Computed values

Within r²SCAN, the (10$\bar{1}$0) hexagonal Ti$_{2}$CoGa$_{3}$ surface (P6$_{3}$/mmc) (13.0 Å film) is found to have a density of states N(E) averaged over approximately E$_{F}$ ± 0.2 eV of 0.519 states/eV per atom, a spin polarisation near the Fermi level of 6.48 % and a largest local magnetic moment (spin contribution) of 1.083 Bohr magnetons. Within GGA-PBEsol, FeB (P-6m2) is found to have a volume per atom of 8 Å3/atom. When FeB (Pnma) is measured, the volume is 8.23 Å³/atom (300 K, diffraction). Within r²SCAN+rVV10, a substitutional Si impurity at the Ga site (SiGa) (site 8 of 8) in triclinic ordered GaAs$_{0.75}$Sb$_{0.25}$ (P1) (1 in 16) is found to have a calculated energy gap between occupied and unoccupied states of 0.000 eV. Within r²SCAN, monoclinic Au$_{2}$Cu$_{2}$AlIn$_{3}$Te$_{8}$ (C2) is found to have a formation energy of -0.3 eV atom⁻¹.